HSE gives ScAlO3 (R3c) a V/N of 9.8 A^3/atom. Experimentally, ScAlO3 (Pnma) has a volume of 9.30 Å³/atom (diffraction).
r²SCAN gives trigonal Li<sub>7</sub>Lu<sub>3</sub>Cu<sub>2</sub>As<sub>6</sub> (P31m) a V/N of 16.3 A^3/atom.